DFT (PBEsol) run on HgZnCuBO4 (I-4) finished: cell volume per atom = 11 Å³/atom
DFT (r2SCAN) run on MgCdSe2 (magnesium cadmium selenide) (Pmc21) finished: computed VBM–CBM gap = 2.1 eV
hybrid DFT (HSE06) run on HfAuPtZn intermetallic (F-43m) finished: density of electronic states g(E) within roughly 0.2 eV on either side of the Fermi level = 0.389 states/eV per atom, average vF = 8.377 10⁵ m/s, Hill shear modulus = 17.02 GPa, Young's modulus E in the Hill approximation = 49.36 GPa, polycrystalline Poisson's ratio ν (Hill average) = 0.450, longitudinal acoustic velocity (polycrystalline average) = 3.477 km/s
r2SCAN+D3(BJ)-ATM run on Na2SnTeO6 (R3), +2% uniaxial strain along [0001] finished: strain energy = 1.413 meV per atom, axial stress under uniaxial loading (tensile positive) = 1.744 GPa
HISS run on MoPt2Au2 (P-3m1), +2% uniaxial strain along [1-100], other dimensions held finished: density of electronic states g(E) within roughly 0.2 eV on either side of the Fermi level = 0.534 states/eV per atom, strain energy = 7.201 meV per atom, axial stress under uniaxial loading (tensile positive) = 5.890 GPa
DFT (r2SCAN) run on BeCd2HgTe4 (beryllium cadmium mercury telluride) (I-42m) finished: cell volume per atom = 32 Å³/atom
DFT (PBEsol) run on CaPdSb2O6 (R3) finished: elastic stiffness coefficient c33 = 47.15 GPa, elastic stiffness coefficient c44 = 18.66 GPa, polycrystalline Poisson's ratio ν (Hill average) = 0.311, longitudinal acoustic velocity (polycrystalline average) = 3.734 km/s, vt (polycrystal) = 1.954 km/s, θD from elastic constants = 268.9 K
hybrid DFT (HSE06) run on Hf2RuAu intermetallic (Fm-3m) finished: enthalpy of formation = -0.5 eV atom⁻¹
PET-MAD-S 1.6 (machine-learned potential) run on TaV3C4 (tantalum vanadium carbide) (Pm-3m) finished: enthalpy of formation = -0.6 eV atom⁻¹
hybrid DFT (HSE06) run on Ir4NiAu intermetallic (P4/mmm) finished: bulk modulus = 290 GPa
rVV10 run on Ti2SnS6 (titanium tin sulfide) (P-3m1) (remark: without LO-TO splitting) finished: top zone-centre optical mode = 362 cm-1
DFT (PBEsol) run on NaLi3ZrSe4 (sodium lithium zirconium selenide) (P-43m) finished: conduction-band effective mass = 1.03 mₑ
MACE-MPA-0+D3(BJ) (machine-learned potential) run on CuAlTe2 (Pm), at 0.5 GPa (remark: without LO-TO splitting) finished: top zone-centre optical mode = 311 cm-1
rev-vdW-DF2 run on SnTi2Se6 (tin titanium selenide) (R-3) finished: computed VBM–CBM gap = 0.0 eV
DFT (r2SCAN) run on TiWP (titanium tungsten phosphide) (Pmmn) finished: density of electronic states g(E) within roughly 0.2 eV on either side of the Fermi level = 0.582 states/eV per atom
HISS+SOC run on KAcTe2 (R-3m) finished: computed VBM–CBM gap = 2.4 eV
SevenNet-l3i5 (machine-learned potential) run on ScIr2Pb intermetallic (Fm-3m) finished: softest optical mode frequency at q = 0 (negative if unstable) = 49.20 cm-1
MACE-MPA-0 (machine-learned potential) run on Rh2Cd3In intermetallic (Fmmm) finished: bulk modulus = 74 GPa
DFT (r2SCAN) run on Na4SeS (P4/mmm) finished: cell volume per atom = 24 Å³/atom
DSH run on γ-Sr2GeSe4 finished: computed VBM–CBM gap = 3.4 eV; vs experimental value: band gap = 2.0 eV (optical)
LAK run on Nb2AsP (Imm2) finished: density of electronic states g(E) within roughly 0.2 eV on either side of the Fermi level = 0.162 states/eV per atom, average vF = 3.417 10⁵ m/s
DFT (r2SCAN) run on TaIr (Cmmm) finished: softest optical mode frequency at q = 0 (negative if unstable) = 41.36 cm-1
DFT-LDA run on MoCs2OCl5 (I4mm) finished: net magnetic moment μ = 0.1 μB/atom
r2SCANh run on ScAcTeO6 (P312), -1% uniaxial strain along [0001] finished: cell volume per atom = 15 Å³/atom
DFT (PBEsol) run on Pb4CGe3 (P-4m2), -3% biaxial strain in the (001) plane (remark: without LO-TO splitting) finished: top zone-centre optical mode = 400 cm-1
PET-MAD-S 1.6 (machine-learned potential) run on Hf4PtZn intermetallic (P4/mmm) (remark: without LO-TO splitting) finished: top zone-centre optical mode = 162 cm-1
DFT (PBEsol) run on Li2MgCdBiSb (Pmm2), +3.6% shear strain between [001] and [100] finished: strain energy = 2.659 meV per atom, tangential stress = 0.947 GPa
DFT (PBEsol) run on La2SmO4Br (P4/mmm) finished: D_calc = 6.359 g/cm3, average nearest-neighbor distance ⟨dNN⟩ = 2.451 Å, unit cell dimension a = 4.009 Å, length of lattice vector c = 9.295 Å, mean distance d_avg of the 4 nearest atoms from the La site = 2.263 Å
DFT (r2SCAN) run on SrHfO3 (strontium hafnium oxide) (Cmcm), -2% biaxial strain in the (001) plane finished: unit cell dimension a = 7.968 Å, cell length b = 8.062 Å, length of lattice vector c = 8.315 Å, D_calc = 7.812 g/cm3, average nearest-neighbor distance ⟨dNN⟩ = 2.160 Å, minimum distance from Sr to its nearest neighbors = 2.484 Å; vs experimental value: unstrained SrHfO3 (perovskite): density = 7.74 g/cm³ (from unit-cell volume)
PET-OMat-S (machine-learned potential) run on In4BAs5 (R3m), on the lattice of In4BSb5 (remark: without LO-TO splitting) finished: top zone-centre optical mode = 501 cm-1
DFT (PBEsol) run on TiRhCoZn (F-43m), at 20 GPa (remark: without LO-TO splitting) finished: top zone-centre optical mode = 291 cm-1
DFT (PBEsol) run on Ta3Nb3Pt2 intermetallic (R32) finished: bulk modulus = 233 GPa